Simulation summary

rhombohedral HgZn4Te5 in R3m, uniaxially strained by +1.5% along [1-100] / vdW-DF-C09 / strain energy per atom: 1.109 meV per atom / uniaxial stress σ (positive in tension): 0.796 GPa
tetragonal LaHf2Ni in P4/mmm / optB86b-vdW (remark: doubtful) / ⟨v_F⟩: 2.642 10⁵ m/s
triclinic HfSe2BrCl in P1 / rVV10 / hole effective mass m_h* harmonically averaged over directions: 1.523 m0 / G_VRH: 14.14 GPa / Young's modulus E in the Hill approximation: 36.01 GPa / highest Gamma-point phonon wavenumber of the calculated cell: 293.2 cm^-1 / energy relative to the composition-weighted average of HfSe2Cl2 and HfSe2Br2 in their P-1 forms: 4.415 meV per atom / Hill-averaged Poisson ratio: 0.273
K2CsI2Br in Immm / DFT (PBEsol) / hole effective mass m_h* harmonically averaged over directions: 1.117 m0 / G_VRH: 5.81 GPa / Young's modulus E in the Hill approximation: 14.99 GPa / Hill-averaged Poisson ratio: 0.289 / isotropic aggregate V_P: 2.397 km s⁻¹
A15-type V3Ge, -1.5% strain along [001], no Poisson relaxation / HSE06 hybrid DFT / theoretical electronic band gap: 0.00 eV [lab value: unstrained V3Ge (Pm-3n): band gap 0 eV (a metal, no gap)]
tetragonal AgCuSn4 in P4/mmm / HSE06 hybrid DFT / D(E) averaged from about 0.2 eV below to about 0.2 eV above E_F: 0.388 states/eV per atom
rhombohedral Ca3Al2Te6 in R3 / DFT (PBEsol) (remark: doubtful) / static dielectric constant κ: 12.4
orthorhombic barium orthosilicate (Ba2SiO4) in Fddd / HSE06 hybrid DFT / volume: 17.5 Å^3/atom [lab value: Ba2SiO4 (Pnma): volume 15.84 Å³/atom (diffraction)]
rhombohedral Mg3CdSTe3 in R3m / PET-OMat-S (machine-learned potential) / G_VRH: 12.89 GPa / Young's modulus E in the Hill approximation: 34.63 GPa / elastic tensor component C11: 60.02 GPa / elastic tensor component C12: 29.61 GPa / elastic tensor component C13: 24.01 GPa / elastic tensor component C33: 56.21 GPa
tetragonal CuGa2AsSe2 in I-4m2 / DFT (PBEsol) / G_VRH: 33.27 GPa / Young's modulus E in the Hill approximation: 86.10 GPa / elastic tensor component C11: 121.3 GPa / elastic tensor component C12: 32.40 GPa / elastic tensor component C13: 55.28 GPa / elastic tensor component C33: 98.29 GPa
tetragonal BaCaLa2Cu in P4/mmm / PET-OMAD-S (machine-learned potential) / formation enthalpy: 0.12 eV/atom
monoclinic ScSbSe3 in P21/m / rVV10 (remark: without LO-TO splitting) / ω_max(Γ): 246 cm^-1
Mg2InBi in P4/mmm / optPBE-vdW / D(E) averaged from about 0.4 eV below to about 0.4 eV above E_F: 0.386 states/eV per atom
tetragonal Y2Sc2CAs2 in I4/mmm / DFT-LDA / volume: 19.0 Å^3/atom
Y3InN in Pm-3m, +0.75% biaxial strain in the (001) plane / WC / theoretical electronic band gap: 0.00 eV
tetragonal LaPtP in I41md / PET-MAD-S 1.6 (machine-learned potential) / formation enthalpy: -1.54 eV/atom
rhombohedral CdSiN2 in R-3m / AM05 / theoretical electronic band gap: 0.00 eV
trigonal HfZrN in P3m1 / r2SCAN meta-GGA / formation enthalpy: -1.35 eV/atom
RhAg4 in I4/m / AM05 / D(E) averaged from about 0.4 eV below to about 0.4 eV above E_F: 0.630 states/eV per atom
cubic aluminum (Al) in Pm-3n / DFT (PBEsol) / D(E) averaged from about 0.2 eV below to about 0.2 eV above E_F: 0.393 states/eV per atom
trigonal LaScN2 in P3m1 / optB88-vdW (remark: doubtful: the gap is so narrow that the bands may be crossed or inverted) / theoretical lowest direct band-gap energy E_dir: 0.271 eV
orthorhombic Ag2CdGeS2Se2 in Fmm2, fixed Ag2CdSiS2Se2 cell / HSE06 hybrid DFT / mean distance to the closest neighbouring atom: 2.373 angstrom / ⟨d⟩ from the Ge site to its 4 NNs: 2.289 angstrom
Sn4S5Se3 in Pm / rVV10 / G_VRH: 18.95 GPa / Young's modulus E in the Hill approximation: 48.16 GPa / Hill-averaged Poisson ratio: 0.271
tetragonal LaZnGa3 in I4mm / AM05 / D(E) averaged from about 0.2 eV below to about 0.2 eV above E_F: 0.235 states/eV per atom
monoclinic MgCu2GeTe3Se in Cm / revTPSS / theoretical electronic band gap: 0.23 eV
trigonal MgLaCuP2 in P3m1, biaxially strained by -0.8% in the (11-20) plane / DFT-LDA / theoretical lowest direct band-gap energy E_dir: 1.089 eV
tetragonal Ca2IrInN in P4/mmm / PET-OMat-S (machine-learned potential) (remark: without LO-TO splitting) / ω_max(Γ): 801 cm^-1
rhombohedral PbIn4P4Se in R3m, fixed CdIn4P4Se cell / r2SCAN meta-GGA / theoretical electronic band gap: 0.64 eV
tetragonal Mn3MoRu2 in P4/mmm / DFT (PBEsol) (remark: doubtful) / compression modulus: 237 GPa
orthorhombic MoIrSi in Imma / r2SCAN meta-GGA / D(E) averaged from about 0.2 eV below to about 0.2 eV above E_F: 0.516 states/eV per atom / ħω_p (directional average): 4.379 eV / bulk resistivity × MFP, directional mean: 12.09 10⁻¹⁶ Ω m²
monoclinic Al4AsSbBi2 in P2/m, pressure: 1 GPa / N12 / D(E) averaged from about 0.2 eV below to about 0.2 eV above E_F: 0.402 states/eV per atom
trigonal Pd9AlSn2 in P-3m1 / PET-OMAD-S (machine-learned potential) / formation enthalpy: -0.58 eV/atom